Calculated properties

r2SCAN+rVV10 gives orthorhombic K₇TaAs₄ (space group Pmn2₁) a formation enthalpy of -0.63 eV per atom.
r2SCAN predicts that cubic La₃PCl₃ (space group Pm-3m) has a formation enthalpy of -2.17 eV per atom.
r2SCAN gives trigonal strontium disilicide (space group P-3m1) (spin-restricted) a formation enthalpy of -0.42 eV per atom. Measurements on SrSi2 (I41/amd) find a formation enthalpy of -120.9 kJ/mol (298 K, Knudsen effusion mass spectrometry and weight loss).
r2SCAN gives ScTiB2C (space group R3m) a formation enthalpy of -0.87 eV per atom.